[DFT (LDA)] (101)-oriented hafnium dioxide surface [P42/nmc, tetragonal], 11.7 Å slab (remark: doubtful: it includes the strain energy of another functional's geometry): γ_surf = 1.60 J m⁻²
[PET-OMat-S (machine-learned potential)] Zr2Fe2In [P4/mbm], Na substituting for Zr, 1 in 12: ΔE_sub = 2.67 eV
[DFT (r2SCAN)] PtCoO2 delafossite: a = 2.823 Å, cell length c = 17.79 Å; vs experimental value: a = 2.82, c = 17.8 Å (delafossite)
[DFT-PBEsol] HgGeSe [P3m1]: DOS within ~0.2 eV of E_F = 0.244 states/eV per atom, ⟨v_F⟩ = 7.473 10⁵ m/s, polycrystalline shear modulus in the Voigt-Reuss-Hill approximation = 12.85 GPa, Young's modulus E in the Hill approximation = 34.07 GPa, C11 = 60.12 GPa, C12 = 14.34 GPa
[PBEsol+D3(BJ)] Ga2TeSe [C2/m], sheet, 3 layers: ionization energy = 4.81 eV
[DFT (r2SCAN)] Mg5Rh2Pt [Pbam], Co substituting for Pt, 1 in 4: ΔE_sub = 2.80 eV
[DFT-PBEsol] (11-20)-oriented InGaTe surface [P3m1, trigonal], 6.2 Å slab: workfunction = 3.83 eV
[hybrid DFT (HSE06)] Au5Ag6Ga [C2/m], neutral Au vacancy (next to 6 Ag and 6 Au), 36-atom cell: DOS within ~0.4 eV of E_F = 0.248 states/eV per atom